r2SCAN run on LiUO₂(BO₃) (space group P1, triclinic) finished: ε_inf = 3.84
HSE06 (with r2SCAN's spin-orbit coupling added) run on Na₄TiSe₄ (space group Pnma, orthorhombic), gap: HSE06, wavelength: 589, thickness: 500 finished: calculated E_g^SOC = 3.10 eV, calculated E_g^dir − E_g (with SOC) = 0.01 eV
r2SCAN, from the optical spectrum run on C14 YMg₂ finished: intraband plasma frequency = 3.25 eV
r2SCAN+rVV10 run on cubic Laves phase LuAl2 (space group Fd-3m) finished: D_calc = 6.70 g/cm3, decomposition energy (negative if stable) = -88 meV per atom, atomisation energy per atom = 4.57 eV/atom, N(E_F) = 0.56 per eV per atom [measured: density = 6.552 g/cm³ (X-ray density)]
r2SCAN, of the electrons alone, at long wavelengths run on KSr(CO₃)F (space group P6̄m2, hexagonal) finished: refractive index = 1.500, birefringence magnitude = 0.108 [measured: size of the birefringence = 0.1049 (at 1064 nm, refractive indices measured at five wavelengths)]
HSE06 run on NH4ICl2 (space group P-421m) finished: calculated band gap E_g = 3.25 eV
PBEsol run on Os₂AgAu₂Al₃ (space group P4/mmm, tetragonal) finished: atomic volume = 14.8 Å^3/atom
a calculation of effective masses (r2SCAN on HSE06's structure, without spin-orbit coupling) run on BaPbSn₂O₆ (space group Imm2, orthorhombic) finished: lowest hole effective mass in any crystal direction = 1.67 m_0, effective hole mass m_h* along the direction of largest mass = 4.62 m_0, energy separation between the highest and second-highest valence bands at the VBM k-point = 0.44 eV, minimum same-k energy spacing from the lowest conduction band to the next near the conduction band minimum in r²SCAN = 4.45 eV, closest approach in energy of the top valence band to the next lower band around the VBM = 0.02 eV
PBEsol, quasi-harmonic to first order run on HgInSbTe (space group Pmm2, orthorhombic) finished: average linear thermal expansion coefficient at 300 K (PBEsol) = 6.5 ppm/K, linear thermal expansivity α averaged from 300 K to 1000 K using the PBEsol functional = 6.8 ppm/K, GGA-PBEsol mean Grüneisen coefficient at 300 K = 0.67, α_V B_T (300 K, PBEsol) = 0.77 MPa/K
r2SCAN, of the electrons alone run on PbICl (space group P4/nmm, tetragonal) finished: refractive index = 2.570, birefringence magnitude = 0.098
r2SCAN run on RbK₂TbCl₆ (space group R3, rhombohedral) finished: bulk modulus K = 17 GPa
r2SCAN run on SrBr2 (space group Pmn21) finished: hydrostatic piezoelectric coefficient d_h = 6.5 pC/N, lowest principal piezoelectric d coefficient (E ∥ polar axis) = -1.0 pC/N, largest shear piezoelectric strain constant = 7.5 pC/N, highest piezoelectric coupling k² for thickness-shear vibration = 0.7 %